Computed values

With BLYP, we obtain for B2 CoAl (Pm-3m) an elastic constant C33 of 272 GPa, an elastic constant C44 of 116 GPa and an elastic constant C66 of 116 GPa.
Calculations on Cs2PdSe8 (I41/acd) with BEEF-vdW yield a volume of 37.1 Å³/atom.
Calculations on CsSc(SeO3)2 (Pnma) (structure from r2SCAN relaxation) with G0W0 and the Bethe-Salpeter equation, for the lowest exciton, which may be dark or indirect yield a calculated optical gap of 5.88 eV. Measurements on CsSc(SeO3)2 (Pnma) find an optical gap of 5.2 eV (298 K, UV-vis diffuse reflectance).
With rev-vdW-DF2, we obtain for Mn3O4 (I41/amd) a spin moment of Mn of 3.69 μB. Measurements on it find an ordered moment of 4.2 μB (give or take 0.1, for Mn²⁺ on the tetrahedral site, the largest, at 10 K, by neutron diffraction, on a powder of the natural mineral).
With revTPSS, we obtain for galena (PbS) (Fm-3m) an isotropic shear modulus of 30.0 GPa, an isotropic Young's modulus of 76.5 GPa, an isotropic Poisson's ratio of 0.276, an elastic constant C11 of 141 GPa, an elastic constant C12 of 14.9 GPa and an elastic constant C13 of 14.9 GPa. Experimentally, it has a shear modulus of 31.9 GPa (galena, single crystal, 298 K), a Young's modulus of 68.95 GPa (polycrystal, resonant ultrasound spectroscopy), a Poisson's ratio of 0.276 (isotropic average of measured elastic constants), a C11 of 127 GPa (galena, single crystal, 298 K) and a C12 of 29.8 GPa (galena, single crystal, 298 K).
With rev-vdW-DF2, we obtain for zinc-blende AlAs (F-43m) an elastic constant C33 of 106 GPa, an elastic constant C44 of 53.2 GPa and an elastic constant C66 of 53.2 GPa. In the lab, it shows a C44 of 59.5 GPa (zinc blende, 300 K).
With vdW-DF-cx, we obtain for Tl2Hg3Se4 (C2/c) a formation energy of -0.23 eV/atom.
Calculations on chalcopyrite ZnSiP2 (I-42d) (on the r2SCAN structure) with HSE06 hybrid DFT (remark: on the structure from r²SCAN, of the electrons alone, at long wavelengths) yield a refractive index of 2.98 and a birefringence of 0.0133. Experiment gives it a refractive index of 3.31 (at 600 nm, in the basal plane, 300 K) and a size of the birefringence of 0.0065 (at 2066 nm, 77 K).
Calculations on L12 FeNi3 (Pm-3m) with RPBE yield a bulk modulus of 177 GPa.
Calculations on FeB-type HfSi with r2SCAN0 yield a volume of 16.8 Å³/atom. As measured, it has a volume of 16.97 Å³/atom (diffraction).
Calculations on CsCl-type ScCu with r2SCAN+rVV10 yield a cohesive energy of 4.44 eV per atom.
With SCAN, we obtain for dolomite CaMg(CO3)2 (R-3) a formation energy of -2.37 eV/atom. In the lab, it shows a formation enthalpy of -2326.3 kJ/mol (dolomite, 298 K).
With PBEsol, harmonic, on the crystal relaxed again in that, we obtain for zinc-blende BP a highest phonon at Γ with LO-TO splitting of 817 cm⁻¹ and a TO phonon at Γ of 811 cm⁻¹. Measurements on it find a zone-centre LO phonon of 103.4 meV (zincblende, 300 K, Raman) and a zone-centre TO phonon of 799 cm⁻¹ (zincblende).
With vdW-DF2, we obtain for matlockite-type BiOCl (remark: without LO-TO splitting) a highest zone-center phonon frequency of 437 cm-1.
Calculations on MnPd (Pm-3m) (structure from r2SCAN relaxation) with RPA (remark: from α-Mn) yield a formation energy of -0.58 eV/atom.
With r2SCAN0, we obtain for Bi2MnTe4 (R-3m) a spin moment of Mn of 4.66 μB. Experiment gives it an ordered moment of 4.04 μB (for Mn, 10 K, neutron powder diffraction).
With DFT-LDA, we obtain for Sr2YNbO6 (P21/c) a volume of 13.5 Å³/atom. In the lab, Sr2YNbO6 (P21/c) shows a volume of 14.05 Å³/atom (293 K, diffraction).
Calculations on Y2Fe14B (P42/mnm) with HSEsol yield a volume of 13.6 Å³/atom. As measured, it has a volume of 13.54 Å³/atom (diffraction).
With HSE06 hybrid DFT, we obtain for LiOH (P4/nmm) a formation energy of -1.61 eV/atom. In the lab, it shows a formation enthalpy of -484.9 kJ/mol (tetragonal, 298 K).
Calculations on natisite-type Li2TiGeO5 (structure relaxed with r2SCAN+D4) with r2SCAN meta-GGA yield an electronic permittivity of 3.51.
Calculations on antifluorite Mg2Si (structure from r2SCAN relaxation) with r2SCAN with independent particles and G0W0's gap, at 589 nm yield a refractive index of 4.48 and a birefringence of 0.000. When it is measured, the refractive index is 4 (at 550 nm, approximate value).
With DFT (PBEsol), we obtain for Sr4V2O4(Se2O5)(SeO3)4 (Fdd2) a formation energy of -1.84 eV/atom.
With r2SCAN meta-GGA, we obtain for PtHg2 (P4/mmm) a longitudinal speed of sound of 3.05 km/s, a transverse speed of sound of 1.38 km/s and a Debye temperature of 161 K. Experiment gives PtHg2 (P4/mmm) a Debye temperature of 167 K (tetragonal, 199Hg Mössbauer recoil-free fraction).
Calculations on CdP4 (P21/c) with SCAN yield a lattice constant a of 5.281 Å, a lattice constant b of 5.159 Å, a lattice constant c of 7.640 Å and a cell angle β of 99.58 degrees. Measurements on it find a = 5.27, b = 5.19, c = 7.66 Å (X-ray diffraction, on the paper's own axes).